Computed values

Q: What does DFT (LDA) give for tetragonal AlScN₂ [No. 115] (+2% biaxial strain in the (001) plane, other dimensions held)?
A: The calculated bandgap is 2.03 eV.

In the lab, CoSi2 (Fm-3m) at ambient pressure shows a plasma energy of 5.8 eV (optical).
Task: estimate the DFT-r2SCAN result for fluorite-type cobalt disilicide [No. 225] (at 8 GPa).
Answer: D(E) averaged from about 0.2 eV below to about 0.2 eV above E_F 0.309 states/eV per atom, mean Fermi speed 8.064 10⁵ m/s, isotropically averaged Drude plasma energy 6.712 eV and (ρλ)_avg over directions 9.120 10⁻¹⁶ Ω m²

Task: estimate the DFT (LDA) result for trigonal CSi₃ [No. 156].
Answer: D(E) averaged from about 0.2 eV below to about 0.2 eV above E_F 0.221 states/eV per atom and mean Fermi speed 5.575 10⁵ m/s

Experiment gives TaB2 (P6/mmm) at ambient pressure a shear modulus of 228 GPa (powder) and a Young's modulus of 478 GPa (ceramic, 298 K, extrapolated to zero porosity).
Q: What does DFT-PBEsol give for AlB2-type tantalum diboride [No. 191] (at 6 GPa)?
A: The D(E) averaged from about 0.2 eV below to about 0.2 eV above E_F is 0.325 states/eV per atom, the mean Fermi speed is 9.006 10⁵ m/s, the polycrystalline shear modulus in the Voigt-Reuss-Hill approximation is 228.8 GPa, the E_VRH is 561.9 GPa, the elastic modulus C11 is 673.8 GPa and the elastic modulus C12 is 155.3 GPa.

In the lab, Na (Im-3m) shows a plasma energy of 5.91 eV (from optical plasma edge, core polarisation neglected).
Q: What does DFT-PBEsol give for monoclinic sodium (Na) [No. 12]?
A: The D(E) averaged from about 0.2 eV below to about 0.2 eV above E_F is 0.472 states/eV per atom, the mean Fermi speed is 10.02 10⁵ m/s, the isotropically averaged Drude plasma energy is 6.026 eV, the (ρλ)_avg over directions is 13.98 10⁻¹⁶ Ω m² and the ΔE vs. BCC is -2.57 meV atom⁻¹.

Task: estimate the DFT-PBEsol result for trigonal TiSiC₂ [No. 156].
Answer: cell volume per atom 11.5 Å³ per atom

Q: What does DFT-PBE give for cubic Pb₃La [No. 221]?
A: The minimum optical phonon frequency ω_min at the Γ point (imaginary modes negative) is 54.95 1/cm.

When unstrained Ba2SnO4 (I4/mmm) is measured, the volume is 16.17 Å³/atom (diffraction).
Q: What does optB88-vdW give for Ruddlesden-Popper barium orthostannate (-0.8% uniaxial strain along [001])?
A: The cell volume per atom is 17.2 Å³ per atom.